Calculated properties

V$_3$AsP [P4/m] by PBE → mean atomic volume 14 Å3/atom
L12 Ni3Fe [Pm-3m], +3% biaxial strain in the (001) plane, other dimensions held by LAK → DOS near E$_F$ (about ±0.2 eV) 0.515 states/eV per atom, spin polarization around the Fermi energy -50.51 %, maximum site-projected spin moment 3.384 μ_B, strain-induced change in total energy 22.47 meV atom⁻¹, avg. in-plane stress (+ = tension) 9.947 GPa [measured: unstrained Fe0.25Ni0.75 (Pm-3m): ordered moment = 3.1 μB (single crystal, for Fe, 300 K, atomically ordered, neutron scattering)]
21R-SiC [R3m], +0.5% biaxial strain in the (11-20) plane by LDA → computed bandgap 1.7 eV [measured: unstrained SiC (21R, R3m): band gap = 2.86 eV (exciton energy gap, at 4.2 or 6 K)]
HfMoN$_2$ [P$\bar{3}$m1] by SevenNet-l3i5 (machine-learned potential) → formation energy -0.9 eV/atom
Ta$_5$TiC$_6$ [Cmmm], uniaxial [100] strain of -1.5% by PBEsol → mean atomic volume 11 Å3/atom
InAlSb2 [F-43m] by PBE → mean atomic volume 33 Å3/atom
Sr$_2$ZrTiO$_6$ [P4/mbm] by PBEsol → energy relative to the I4/m ordering 1.929 meV atom⁻¹
Pb$_3$SiS$_8$ [R$\bar{3}$m], +0.8% (0001) biaxial strain by PBEsol (remark: doubtful: it includes the strain energy of another functional's geometry) → strain-induced change in total energy -1.493 meV atom⁻¹
GeC3O8 [C2], +3% biaxial strain in the (001) plane by LDA → harmonic mean of the directional hole effective masses 2.000 mₑ
PtNiAl$_2$ [Pmn2$_1$], (100) biaxial strain, ε$_∥$ = +1.5%, ε$_⊥$ = 0 by PBE → DOS near E$_F$ (about ±0.2 eV) 0.372 states/eV per atom, strain-induced change in total energy 5.429 meV atom⁻¹, avg. in-plane stress (+ = tension) 4.064 GPa
vacancy-ordered double perovskite cesium hexachlorotellurate [Fm$\bar{3}$m] by GLLB-SC → computed bandgap 4.1 eV [measured: optical gap = 3.15 eV (powder, 300 K, UV-vis absorption)]
trigonal barium silicide [P$\bar{3}$m1], (0001) biaxial strain, ε$_∥$ = -4.5%, ε$_⊥$ = 0 by r²SCAN (remark: without LO-TO splitting) → highest Γ-point phonon frequency 487 cm^-1 [measured: BaSi2 (orthorhombic, Pnma): highest zone-centre phonon = 486 cm⁻¹ (film, Raman microscopy)]
In$_2$Al$_2$AsSb$_3$ [Pmm2], +0.8% (100) biaxial strain by PBEsol → d$_{max}$ from In to its first coordination shell 2.804 Å, out-of-plane strain normal to (100) -0.537 %
SnCd3S4 [Cmmm] by SevenNet-l3i5 (machine-learned potential) → min. optical phonon freq. at Γ (imag. as negative) 33.00 cm^-1
B$_6$PN$_5$ [P31m] by PBE → computed bandgap 3.6 eV
YAlS3 [R-3c] by PBE → mean atomic volume 20 Å3/atom
SnGeS$_2$Se$_2$, freestanding sheet, uniaxial strain of +2% parallel to the shortest primitive vector, no Poisson relaxation by PBEsol → conduction band minimum below the vacuum level 5.7 eV
Ga$_3$AlAs$_4$ [P3m1] by LDA → mean atomic volume 22 Å3/atom
Ru$_6$Rh$_7$Co [P3m1], +1% (0001) biaxial strain by PBE → DOS near E$_F$ (about ±0.4 eV) 1.240 states/eV per atom, spin polarization around the Fermi energy -1.17 %, maximum site-projected spin moment 1.538 μ_B, strain-induced change in total energy 4.398 meV atom⁻¹, avg. in-plane stress (+ = tension) 5.170 GPa
AlB$_2$As$_3$ [R32] by PBE → mass per unit volume 3.660 g/cm^3, average nearest-neighbour interatomic distance 2.048 Å, a-axis lattice constant 6.115 Å, c-axis lattice parameter 22.98 Å, mean first-shell distance at the As site 2.015 Å
MnSe$_2$O$_6$ [P2$_1$/c], uniaxial [001] strain of +3% by r²SCAN (remark: doubtful) → harmonic mean of the directional hole effective masses 3.283 mₑ
CdHgZnSe3 [P3m1] by PBE+D3(BJ) → bulk elastic modulus 53 GPa
InGa$_2$N$_3$ [P3m1] by PBEsol → a-axis lattice constant 3.293 Å, c-axis lattice parameter 16.23 Å, mass per unit volume 6.458 g/cm^3, average nearest-neighbour interatomic distance 1.982 Å, d$_{min}$(N–first shell) 1.922 Å, d$_{max}$ from N to its first coordination shell 2.173 Å
TiZrN2 [P4/mmm] by PBEsol → DOS near E$_F$ (about ±0.2 eV) 0.401 states/eV per atom, average electron speed at the Fermi level 7.531 10⁵ m/s
Ta2Al3C4 [P63/mmc] by r²SCAN → DOS near E$_F$ (about ±0.4 eV) 0.124 states/eV per atom
HgZnSe2 [P3m1], +1% uniaxial strain along [0001] by PBEsol → strain-induced change in total energy 0.617 meV atom⁻¹, uniaxial stress σ (positive in tension) 0.805 GPa
TaW$_3$ [Pm$\bar{3}$n], -1% (110) biaxial strain by r²SCAN → DOS near E$_F$ (about ±0.2 eV) 0.643 states/eV per atom
SnPbGe$_2$ [Pmm2] by PBEsol → formation energy 0.2 eV/atom
Cu3Au-type La$_3$In [Pm$\bar{3}$m] by PBEsol → mass per unit volume 7.214 g/cm^3, average nearest-neighbour interatomic distance 3.510 Å, a-axis lattice constant 4.964 Å, mean In-site bond distance (CN = 12) 3.510 Å [measured: a = 5.075 Å (ordered Cu3Au type)]
Ba$_2$ScNbO$_6$ [Pmm2], (010) biaxial strain, ε$_∥$ = +2.4%, ε$_⊥$ = 0 by PBEsol (remark: doubtful) → conduction-band effective mass 1.17 mₑ
cobalt ferrite (CoFe$_2$O$_4$) [Fd$\bar{3}$m], under 5 GPa pressure by PBEsol → a-axis lattice constant 7.993 Å, mass per unit volume 6.103 g/cm^3, average nearest-neighbour interatomic distance 1.888 Å [measured: CoFe2O4 (Fd-3m) at ambient pressure: density = 5300 kg/m³, or 5.3 g/cm³ (literature input to plate model); CoFe2O4 (spinel, Fd-3m) at ambient pressure: a = 8.38 Å (298 K)]
NaAgCl2 [P3m1] by PBEsol → computed bandgap 1.8 eV